Computed values

Q: What does DFT-r2SCAN give for Li2Mn2OSe2 (I4/mmm)?
A: The crystal density is 4.32 g/cc, the decomposition energy (negative if stable) is 39 meV per atom and the cohesive energy of the solid is 3.89 eV per atom.

Q: What does DFT-HSE06 give for Cs3LiPb4 (Cmcm)?
A: The calculated VBM–CBM gap is 0.73 eV.

Experimentally, Pa(BH4)4 (phase not stated) has a density of 2.63 g/cm³.
Q: What does r2SCAN+rVV10 give for Pa(BH4)4 (No. 121)?
A: The crystal density is 3.29 g/cc, the decomposition energy (negative if stable) is 19 meV per atom and the cohesive energy of the solid is 3.49 eV per atom.

Task: estimate the DFT-r2SCAN result for KSiO(BO3) (P321).
Answer: cell volume per atom 14.9 A^3/atom

Task: estimate the a fit to the RPA's screening (on r2SCAN's bands) result for K3BP2 (No. 136).
Answer: inverse screening length 1.10 Å⁻¹

Task: estimate the r2SCAN+rVV10 result for NaH5TeO6 (No. 1).
Answer: total magnetic moment per atom 0.00 μ_B/atom

Q: What does DFT-r2SCAN give for Dy3CoGaSe7 (No. 173) (remark: 4f moments left out)?
A: The largest atom-resolved magnetic moment is 2.41 μB, the spontaneous magnetization is 0.00 T and the ferromagnetic stabilization energy relative to the lowest competing magnetic order is -2 meV per magnetic atom.

Q: What does r2SCAN+rVV10 give for Rb3GdCl6 (No. 14)?
A: The calculated VBM–CBM gap is 4.50 eV.

Q: What does r2SCAN+rVV10 give for Zr3MnN (No. 63) (treated as non-magnetic)?
A: The crystal density is 7.10 g/cc, the cohesive energy of the solid is 6.01 eV per atom and the density of states at the Fermi level is 0.75 per eV per atom.

Experiment gives Mn2O3 (Ia-3) a volume of 10.48 Å³/atom (diffraction).
Q: What does r2SCAN+U give for manganic oxide (Mn2O3) (No. 45)?
A: The cell volume per atom is 10.6 A^3/atom.

Q: What does BEEF-vdW against the same mixture give for Ti5Be2B4 (No. 44) (compare: mixture)?
A: The BEEF-vdW decomposition energy ΔE_d (compound minus competing-phase mixture) is 34 meV per atom.

Q: What does DFT-PBE give for PbNi(SeO3)2 (No. 36)?
A: The largest atom-resolved magnetic moment is 1.55 μB, the spontaneous magnetization is 0.00 T and the ferromagnetic stabilization energy relative to the lowest competing magnetic order is -9 meV per magnetic atom.

Task: estimate the DFT-PBE result for GdCrS3 (No. 62).
Answer: total magnetic moment per atom 0.80 μ_B/atom

Q: What does DD-RSH-CAM with spin-orbit coupling give for Sr3Ga2P4 (Pnnm)?
A: The calculated DD-RSH-CAM E_g(min. direct) − E_g(fundamental) is 0.00 eV.

Q: What does DFT-PBE give for AgRuF8 (No. 129)?
A: The largest atom-resolved magnetic moment is 1.08 μB, the spontaneous magnetization is 0.12 T, the absolute DOS spin polarization at E_F is 90 % and the ferromagnetic stabilization energy relative to the lowest competing magnetic order is 0.0 meV per magnetic atom.

Q: What does r2SCAN+rVV10 give for K5AuBi2 (No. 140)?
A: The calculated VBM–CBM gap is 0.48 eV.